Computed values

the CaAlSiN₃ (10-1) surface (space group P2₁, monoclinic) (N-terminated, with Si beneath, from the bulk band edges) was studied in r²SCAN, where its EA equals 0.36 eV.

Within r²SCAN, Y₅S₇ (space group C2/m, monoclinic) is found to have an average volume per atom of 22.9 Å3/atom.

The (001) surface of Sc9Te2 (space group Cmc21) (ending in Sc over ScTe2, 2 Sc, Sc, Sc, 2 Sc and Sc) was studied in r²SCAN, where its vacuum work function equals 3.32 eV.

Within r²SCAN, the (102) surface of MnGa2S4 (space group I-4) (ending in S over MnGa2S3 and, on the other side, ending in MnGa2S4 over MnGa2S4) is found to have a mean surface excess energy per unit area of 0.65 J m⁻², a filled surface-state position with respect to the VB maximum of 0.80 eV, a depth of empty surface states below the conduction band minimum of 0.26 eV and a mean direction-averaged surface stress (tensile positive) of 0.1 N/m.

The Zr-Si pair (Zr_La–Si_La) in A-La₂O₃ was studied in PBE0, where its association energy for Si_La⁺ + Zr_La⁺ -> (Si_La–Zr_La)²⁺ (positive if bound) equals 0.26 eV.

A substitutionally disordered alloy of GaSe₁₋ₓSₓ (x = 0.625) (space group P6₃/mmc, hexagonal) was studied in r²SCAN+rVV10, where its average volume per atom equals 22.8 Å3/atom.

The (010) surface of Ga3Al (space group Cmmm) (ending in half a plane of GaAl over 2 Ga) was studied in r²SCAN, where its shift of the outer Ga atoms toward the vacuum, relative to the slab midplane equals -0.03 Å and its shift of the outer Al atoms toward the vacuum, relative to the slab midplane equals -0.51 Å.

the BeCdGe₂As₄ (001) surface (space group I-4, tetragonal) (terminated by half a plane of As, with CdGe beneath and, on the other side, terminated by half a plane of As, with BeGe beneath) was studied in r²SCAN, where its mean surface excess energy per unit area equals 0.79 J m⁻², its depth of empty surface states below the conduction band minimum equals 0.15 eV and its mean direction-averaged surface stress (tensile positive) equals 1.0 N/m.

Within r²SCAN, AgBiS₂ (space group R-3m, rhombohedral) is found to have an Ag–S nearest-neighbor distance of 2.79 Å and a Bi–S nearest-neighbor distance of 2.84 Å.

A single zinc impurity atom in Nb₂B₃ (space group Cmcm, orthorhombic) was studied in r²SCAN (remark: it replaces Nb), where its ΔH_soln (at solute saturation) equals 1.56 eV and its volume change equals -1.9 Å³ per solute atom.

A vacancy of Hf next to a vacancy of O in HfSiO4 (space group I41/amd) was studied in PBE0 (remark: the host may rearrange around v_Hf–v_O(+2)), where its (2+/0) level relative to the valence band maximum equals 1.59 eV.

Within r²SCAN, the BaPdIn₂Sn (101) surface (space group I4mm, tetragonal) (Ba-terminated, with In beneath) is found to have a vacuum work function of 2.00 eV.

Within r²SCAN+rVV10, BaSr2Zn2Ga2 (space group R-3m) is found to have a ΔHf of -0.36 eV atom⁻¹.

Within r²SCAN, monoclinic BiMnO₃ (space group C2/c, monoclinic) is found to have a magnetic polarization J of 0.76 T and a spin polarization at EF of 100 %. Measurements on it find a saturation moment per atom of 0.784 μB (monoclinic distorted perovskite, magnetization).

Within r²SCAN, the Pr₂Tl (010) surface (space group Pmmn, orthorhombic) (Pr-terminated, with Pr₂Tl₂ beneath) is found to have a vacuum work function of 2.64 eV.

Within r²SCAN+rVV10, the Nb₇Se₁₂ (001) surface (space group C2/m, monoclinic) (terminated by 3 Se, with 3 Nb, 3 Se and Nb beneath) is found to have a surface energy γ of 0.21 J m⁻².

Within r²SCAN with HSE06 band edges, the Zr vacancy in Fr₂ZrW₃O₁₂ (space group C2, monoclinic) is found to have an unpaired electron number in the q = +4 state of 2, an unpaired electron number in the q = +3 state of 3, an unpaired electron number in the q = +1 state of 1, an unpaired electron number in the q = 0 state of 2, an unpaired electron number in the q = -1 state of 1 and an unpaired electron number in the q = -2 state of 0.00.

A random alloy of ZnTe0.489S0.511 (space group F-43m) was studied in r²SCAN+rVV10, where its mixing enthalpy equals 52.3 meV/atom, its Ω (regular solution model) equals 0.419 eV per shared site, its density ρ equals 5.13 g/cc and its unit-cell volume increase over the Vegard value equals -0.2 %.

Within r²SCAN+U, a substitutionally disordered alloy of YTiₓV₁₋ₓO₃ (x = 0.5) (space group Pnma, orthorhombic) is found to have a mixing enthalpy of -6.8 meV/atom, an Ω (regular solution model) of -0.137 eV per shared site, a net spin magnetic moment per atom of 0.30 Bohr magnetons per atom, a density ρ of 5.39 g/cc and a unit-cell volume increase over the Vegard value of 0.2 %.

Within r²SCAN, the SrSmCuS₃ (100) surface (space group Pnma, orthorhombic) (S-terminated, with Sm and S beneath) is found to have a surface energy γ of 0.73 J m⁻².

Within r²SCAN with HSE06 band edges, Tl vacancy in LiTlNd2Mo4O16 (space group C2/c) (in the growth that favours it most) (remark: further charges may be stable) is found to have an E_f(q = 0, EF = E_VBM) of 1.69 eV and an E_f(q = -1, EF = E_VBM) of 2.58 eV.

Within DD-RSH-CAM, Br incorporated on the S sublattice in IrSiS (space group P2₁/c, monoclinic) (remark: further charges may be stable) is found to have a (+/0) level relative to the valence band maximum of 1.59 eV and a (+/0) level's depth below the conduction band minimum of 0.04 eV.

Within r²SCAN+rVV10, the As₂Te₂Se (01-18) surface (space group R-3m, rhombohedral) (Te-terminated, with As beneath) is found to have a calculated Eg,surf of 0.38 eV.

Within r²SCAN, the NiIrO₄ (100) surface (space group Cmmm, orthorhombic) (O-terminated, with NiIrO₂ beneath) is found to have a mean in-plane tensile surface stress of 1.1 N/m.